Calculations on ZnPt (space group P-6m2) (on the lattice of LiPt) with r²SCAN yield a near-Fermi-level density of states (DOS, window half-width ≈ 0.2 eV) of 0.481 states/eV per atom, a mean carrier speed at the Fermi energy of 7.452 10⁵ m/s, an intraband plasma frequency ωp (isotropic average) of 8.278 eV, a free-carrier plasma energy in the ab plane of 7.582 eV, a Drude plasma energy ħω_p along the c axis of 9.519 eV and a ρ0λ averaged over transport directions of 6.880 10⁻¹⁶ Ω m².

With r²SCAN, we obtain for PdAuSnSb (space group P3m1) a ρ0λ averaged over transport directions of 12.01 10⁻¹⁶ Ω m², an in-plane ρ0 × λ (⊥ c) of 10.64 10⁻¹⁶ Ω m², a ρ × λ parallel to the c axis of 16.16 10⁻¹⁶ Ω m², a Poisson's ratio from the Hill-averaged bulk and shear moduli of 0.367, a vL (polycrystal) of 3.662 km s⁻¹ and a polycrystalline shear wave velocity of 1.681 km s⁻¹.

With LAK, we obtain for zinc-blende indium phosphide (+1% uniaxial strain along [111]) a volume of 26.8 Å^3/atom. Experiment gives unstrained InP (F-43m) a volume of 25.41 Å³/atom (diffraction).

Calculations on Sm-type lithium with r²SCAN (remark: doubtful) yield a volume of 21.0 Å^3/atom. As measured, it has a volume of 21.06 Å³/atom (20 K, diffraction).

With PET-OMat-S (machine-learned potential), we obtain for ordered Ta₀.₅Nb₀.₅Si (space group Fm-3m) an E_f of -0.13 eV per atom.

Calculations on rock-salt thallium bromide (space group Fm-3m) with GGA-PBEsol yield a VRH shear modulus G of 7.42 GPa, a Young's modulus E in the Hill approximation of 19.95 GPa, a C11 of 49.98 GPa, a C12 of 7.12 GPa and a C44 of 2.95 GPa. When TlBr (Pm-3m) is measured, the shear modulus is 8.9 GPa and the Young's modulus is 24 GPa.

With GGA-PBEsol, we obtain for NiAs-type titanium arsenide a C13 of 115.4 GPa, a C33 of 211.2 GPa, a C44 of 127.2 GPa, a Poisson's ratio from the Hill-averaged bulk and shear moduli of 0.269, a vL (polycrystal) of 6.083 km s⁻¹ and a polycrystalline shear wave velocity of 3.422 km s⁻¹.

With PET-OMAD-S (machine-learned potential), we obtain for rock-salt lead sulfide (at 2 GPa) a VRH shear modulus G of 26.53 GPa, a Young's modulus E in the Hill approximation of 69.55 GPa, a C11 of 159.0 GPa, a C12 of 12.43 GPa, a C44 of 11.24 GPa and a Poisson's ratio from the Hill-averaged bulk and shear moduli of 0.311. In the lab, PbS (Fm-3m) at ambient pressure shows a Young's modulus of 68.95 GPa (polycrystal, resonant ultrasound spectroscopy), a C12 of 29.8 GPa (300 K), a C44 of 25 GPa (single crystal) and a Poisson's ratio of 0.27 (295 K, Voigt-Reuss-Hill average of measured elastic constants). In the lab, PbS (cubic, Fm-3m) at ambient pressure shows a shear modulus of 33 GPa (polycrystal, 293 K). In the lab, PbS (galena, Fm-3m) at ambient pressure shows a C11 of 127 GPa (single crystal, 298 K).